Simulation summary

- HfZrTa₂Se₈ (P2/m), biaxially strained by +1.5% in the (001) plane: rev-vdW-DF2 volume 23.8 Å³/atom
- Li₂SiO₃ (Cmc2₁): rigid-ion Morse (force field) volume 10.0 Å³/atom; vs measured: volume 9.83 Å³/atom (298 K, diffraction)
- SiSn (R3m): GGA-PBEsol volume 26.8 Å³/atom
- AsSbO₄ (Pnna): r²SCAN volume 12.7 Å³/atom; vs measured: AsSbO4 (P21/m): volume 14.65 Å³/atom (diffraction)
- MgZn₃O₄ (R3m), biaxially strained by -1.5% in the (101̄0) plane: rigid-ion Morse (force field) volume 11.6 Å³/atom
- HfSn₂N₄ (Pm): GGA-PBEsol volume 16.1 Å³/atom
- TaNbSi₂ (R3̄m), P = 8 GPa: SevenNet-0 (machine-learned potential) volume 15.9 Å³/atom
- Zr2CN (R-3m), +1% biaxial strain in the (0001) plane: SevenNet-0 (machine-learned potential) volume 12.9 Å³/atom
- CdSO₄ (I4̄): MACE-MPA-0 (machine-learned potential) volume 19.0 Å³/atom; vs measured: CdSO4 (Pmn21): volume 12.12 Å³/atom (diffraction)
- MgZnO₂ (P6̄m2), biaxially strained by -0.5% in the (101̄0) plane: PET-OMAD-S (machine-learned potential) volume 11.1 Å³/atom
- trigonal Se, biaxially strained by -1.2% in the (0001) plane: DFT-LDA volume 22.4 Å³/atom; vs measured: unstrained Se (P3121): volume 26.10 Å³/atom (diffraction)
- cubic BaSnO₃ (Pm3̄m), P4mm before relaxation: MACE-MPA-0 (machine-learned potential) volume 14.7 Å³/atom; vs measured: volume 13.87 Å³/atom (diffraction)
- V₁₃Co₃ (P4/mmm): GGA-PBEsol volume 12.2 Å³/atom
- Cu (Fm3̄m), -0.8% axial strain in the [110] direction: PET-OMat-S (machine-learned potential) volume 11.8 Å³/atom; vs measured: unstrained Cu (Fm-3m): volume 11.81 Å³/atom (diffraction)
- Sn₆GeSi₉ (R3m), -0.5% axial strain in the [112̄0] direction: GGA-PBEsol volume 26.0 Å³/atom
- CuO (F-43m): GGA-PBEsol volume 11.1 Å³/atom; vs measured: CuO (C2/c): volume 10.13 Å³/atom (diffraction)